First-principles data

Calculations on Hf$_{2}$MoAu (P4/mmm) with DFT (PBEsol) yield a near-Fermi-level density of states (DOS, window half-width ≈ 0.2 eV) of 0.751 states/eV per atom and an average electron speed at the Fermi level of 4.243 10⁵ m/s.
When Cu3AsS4 (Pmn21) is measured, the volume is 18.27 Å³/atom (diffraction). Calculations on Cu$_{3}$AsS$_{4}$ (P-43m) with mBEEF yield a cell volume per atom of 18.4 Å³ per atom.
Calculations on Mg$_{2}$PbGePAs$_{3}$ (P1) with DFT (PBEsol) yield a cell volume per atom of 26.0 Å³ per atom.
Calculations on CaTiPt$_{2}$Ga (I-4m2) with r²SCAN+SOC yield a near-Fermi-level density of states (DOS, window half-width ≈ 0.2 eV) of 0.805 states/eV per atom.
With DFT (r2SCAN), we obtain for Zr5Al (Cmmm) a near-Fermi-level density of states (DOS, window half-width ≈ 0.4 eV) of 1.031 states/eV per atom and a max. Γ phonon freq. (computed cell) of 249.6 cm^-1.
Calculations on Sc$_{4}$SnO$_{8}$ (C2/m) with DFT (PBEsol) yield a static dielectric constant κ of 12.9.
With r²SCAN+SOC, we obtain for Ru$_{5}$Pt (P-62m) a cell volume per atom of 13.8 Å³ per atom.
Calculations on CsK3Cl4 (Cmmm) (+1.5% biaxial strain in the (010) plane) with PET-OMAD-S (machine-learned potential) yield a cell volume per atom of 34.0 Å³ per atom.
With hybrid DFT (HSE06), we obtain for Sc$_{7}$AlN$_{8}$ (P4/mmm) a calculated band gap of 0.96 eV.
Calculations on OsPdP (F-43m) with DFT (PBEsol) yield a cell volume per atom of 14.3 Å³ per atom.
With DFT (PBEsol), we obtain for Rb$_{2}$LaBiTe$_{4}$ (P2/m) a v$_{t}$ (polycrystal) of 1.618 km/s and a Debye temperature from elastic constants of 158.5 K.
With DFT (r2SCAN), we obtain for MgY$_{2}$ScP (P4/mmm) a formation enthalpy of -0.64 eV per atom.
Calculations on TiRh$_{2}$ (Cmmm) (+1% isotropic strain within the (001) plane) with DFT (r2SCAN) yield a lattice constant a of 3.882 angstrom, a lattice parameter b of 12.04 angstrom, a unit cell dimension c of 3.688 angstrom, a mass per unit volume of 9.776 g/cm³, an avg. NN distance r$_{NN}$ of 2.642 angstrom and a smallest first-neighbour distance of rhodium of 2.604 angstrom.
With hybrid DFT (HSE06), we obtain for La4PAsSb2 (P2/m) a bulk elastic modulus of 64 GPa.
With DFT (r2SCAN), we obtain for YIn5Bi2O14 (C2/m) (remark: doubtful) a hole effective mass (harmonic mean over directions) of 1.274 m₀.
With r²SCAN+D3(BJ), we obtain for In$_{4}$Se$_{5}$S (Cm) a formation enthalpy of -0.70 eV per atom.